Within r²SCAN, gamma TiAl ((100) in-plane biaxial strain of +2.4%) is found to have a volume of 16.6 Å³/atom.
PbSiCl₆ in C2 (-2.4% [100] uniaxial strain) was studied in PBE+D3(BJ), where its volume equals 27.8 Å³/atom.
InGaAsSb in R3m ((0001) in-plane biaxial strain of +1%) was studied in PET-OMat-S (machine-learned potential), where its volume equals 30.6 Å³/atom.
SiGe in R3̄m was studied in GFN1-xTB (tight binding), where its volume equals 23.2 Å³/atom.
Within r²SCAN, Co₃Ni₂Si₁₀ in C2/m (-1% [001] uniaxial strain) is found to have a volume of 12.5 Å³/atom.
Within PBE, InScO₃ in R3c is found to have a volume of 12.6 Å³/atom.
Within PBE, SnGeO₂S₂ in Cmmm (at 8 gigapascals) is found to have a volume of 14.9 Å³/atom.
Within PBE+D3(BJ), HfCl4 in P2/c is found to have a volume of 27.3 Å³/atom. Measurements on it find a volume of 27.35 Å³/atom (diffraction).
Within PET-OMat-S (machine-learned potential), Hg2BiCl in R3m (at 0.5 GPa) is found to have a volume of 37.8 Å³/atom.
Co4HfZrSi4 in Cmmm (+1.5% biaxial strain in the (001) plane) was studied in PBEsol, where its volume equals 13.3 Å³/atom.
Na₈IrPtO₈ in P4/m (+3.6% [110] uniaxial strain) was studied in PET-OMAD-S (machine-learned potential), where its volume equals 13.5 Å³/atom.
Within PBE, PbH₂ in Fm3̄m is found to have a volume of 15.0 Å³/atom.
Within PBE, W₂GeSi₃ in Cm is found to have a volume of 14.1 Å³/atom.
Within PBEsol, Ga₂TeS in R3̄m is found to have a volume of 20.8 Å³/atom.
Within MACE-MPA-0 (machine-learned potential), NaAlH4 in I-4m2 is found to have a volume of 11.8 Å³/atom. In experiments on NaAlH4 (I41/a), the volume is 11.92 Å³/atom (diffraction).
Y₃Au₄ in R3̄ was studied in SevenNet-0 (machine-learned potential), where its volume equals 22.9 Å³/atom.